DFT results

According to LAK, rhombohedral BiScO<sub>3</sub> (R3m, no. 160) has an enthalpy of formation of -2.51 eV per atom.
At the LDA level, Cu3Nb2S8 (P-3m1) (on the lattice of Pd3Nb2S8) shows a total magnetic moment per atom of 0.00 Bohr magnetons per atom.
In the lab, C2H6N10O2 (P-1) shows a = 4.75, b = 5.893, c = 6.704 Å (single crystal, 153.15 K, single-crystal X-ray diffraction, on the paper's own axes). According to HSE06+D3, triclinic C<sub>2</sub>H<sub>6</sub>N<sub>10</sub>O<sub>2</sub> (P-1, no. 2) (at 1.5 GPa) has a lattice constant a of 4.680 angstrom, a b-axis length of 5.815 angstrom, a ρ<sub>calc</sub> of 2.010 g/cc, an average distance from each atom to its closest neighbor of 1.206 angstrom, a min. C–1NN distance of 1.328 angstrom and a maximum distance from C to its first-shell neighbors of 1.428 angstrom.
According to PBEsol, triclinic Li<sub>2</sub>ZnBr<sub>2</sub>I<sub>2</sub> (P1, no. 1) has a hole eff. mass (directional harmonic avg.) of 0.995 m_0.
According to PET-OMat-S (machine-learned potential), rhombohedral Zr<sub>2</sub>Nb<sub>3</sub>Cr (R-3m, no. 166) (remark: without LO-TO splitting) has a top zone-centre optical mode of 291 1/cm.
At the PBEsol level, MnO2 (Pnnm) (+1.5% biaxial strain in the (001) plane, other dimensions held) shows a total magnetic moment per atom of 0.00 Bohr magnetons per atom.
At the PBEsol level, orthorhombic ZrCoGe (Pnma, no. 62) (+2% strain applied along the [010] axis) shows a density of states N(E) averaged over approximately E<sub>F</sub> ± 0.4 eV of 0.742 states/eV per atom, an energy relative to the unstrained structure of 3.584 meV per atom and a uniaxial tensile stress (negative in compression) of 3.612 GPa.
According to PBEsol, monoclinic CoFePdNi (P2/m, no. 10) has a ρ<sub>calc</sub> of 9.792 g/cc, an average distance from each atom to its closest neighbor of 2.527 angstrom, a lattice constant a of 4.448 angstrom, a b-axis length of 2.558 angstrom, a lattice parameter c of 4.465 angstrom and a conventional unit cell angle β of 110.9 deg.
At the r²SCAN level, orthorhombic YSc<sub>3</sub>Sb<sub>3</sub>Te (Imma, no. 74) shows a mean atomic volume of 26.8 Å³ per atom.
According to PET-OMat-S (machine-learned potential), tetragonal Zr<sub>2</sub>Nb<sub>2</sub>FeCo (P42<sub>1</sub>2, no. 90) has a mean atomic volume of 17.0 Å³ per atom.
According to r²SCAN, orthorhombic Mg<sub>6</sub>Rh<sub>8</sub>ZnCd (Cmmm, no. 65) (in the unit cell of Mg<sub>6</sub>Pt<sub>8</sub>ZnCd) has an average distance from each atom to its closest neighbor of 2.711 angstrom and a mean bond length between the Rh site and its 12 nearest neighbours of 2.813 angstrom.
At the PBE0@PBE level, MgZn5S6 (P3m1) shows a calculated smallest valence-to-conduction band gap at the same k-point of 4.221 eV.